Simulation summary

BaHf<sub>4</sub>N<sub>6</sub> (P2<sub>1</sub>/m, #11)
functional: HSE06
computed min. direct gap: 2.80 eV
computed energy gap including spin-orbit interaction: 2.75 eV

Si<sub>2</sub>ON<sub>2</sub> (disilicon dinitride oxide) (Cmc2<sub>1</sub>, #36)
functional: HSE06
computed min. direct gap: 6.58 eV
ρ<sub>calc</sub>: 2.80 g/cm³
E<sub>hull</sub> (compound itself excluded from the hull): -28 meV per atom
lab value: density 2.81 g/cm³ (orthorhombic, theoretical (full) density)

Zn3TeS2 (Cc)
functional: HSE06
computed min. direct gap: 2.50 eV
computed energy gap including spin-orbit interaction: 2.39 eV
ρ<sub>calc</sub>: 4.74 g/cm³
E<sub>hull</sub> (compound itself excluded from the hull): 41 meV per atom

Ba2MoO3F4 (Cc)
functional: r2SCAN
computed min. direct gap: 3.64 eV

YSbSe<sub>3</sub> (P2<sub>1</sub>/m, #11)
functional: r2SCAN
computed min. direct gap: 1.52 eV

SrZnO<sub>2</sub> (strontium zinc oxide) (P3<sub>1</sub>21, #152)
functional: HSE06
computed min. direct gap: 3.86 eV
computed energy gap including spin-orbit interaction: 3.86 eV
ρ<sub>calc</sub>: 5.04 g/cm³
E<sub>hull</sub> (compound itself excluded from the hull): 13 meV per atom
lab value: SrZnO2 (Pnma): band gap 3.95 eV (nanostructure, optical absorption edge)

brucite magnesium hydroxide
functional: HSE06+D3
computed min. direct gap: 6.56 eV
ρ<sub>calc</sub>: 2.51 g/cm³
E<sub>hull</sub> (compound itself excluded from the hull): -5 meV per atom
lab value: density 2.4 g/cm³ (brucite)

MgZn<sub>2</sub>O<sub>3</sub> (Immm, #71)
functional: HSE06
computed min. direct gap: 2.37 eV
lab value: MgZn2O3 (alloy, P63mc): band gap 3.99 eV (film, optical transmission)

ZnPtF<sub>6</sub> (R-3, #148)
functional: HSE06
computed min. direct gap: 4.36 eV

Hg<sub>3</sub>CdS<sub>4</sub> (I-42m, #121)
functional: HSE06
computed min. direct gap: 0.82 eV

AgZn<sub>2</sub>AlO<sub>4</sub> (I-42m, #121)
functional: r2SCANh
computed min. direct gap: 2.11 eV
computed energy gap including spin-orbit interaction: 1.60 eV
ρ<sub>calc</sub>: 5.68 g/cm³
E<sub>hull</sub> (compound itself excluded from the hull): 88 meV per atom

Cu<sub>2</sub>Al<sub>2</sub>TeS<sub>3</sub> (C2, #5)
functional: HSE06
computed min. direct gap: 2.38 eV
computed energy gap including spin-orbit interaction: 2.35 eV

orthorhombic perovskite lanthanum scandate
functional: HSE06
computed min. direct gap: 5.85 eV
computed energy gap including spin-orbit interaction: 5.82 eV
lab value: band gap 6.0 eV (onset of optical conductivity)

K2HfF6 (Fm-3m)
functional: HSE06
computed min. direct gap: 9.32 eV
computed energy gap including spin-orbit interaction: 9.31 eV

RbCuPdS<sub>5</sub> (P2<sub>1</sub>/m, #11)
functional: HSE06
computed min. direct gap: 2.05 eV

GaTaO3 (R-3)
functional: HSE06
computed min. direct gap: 2.71 eV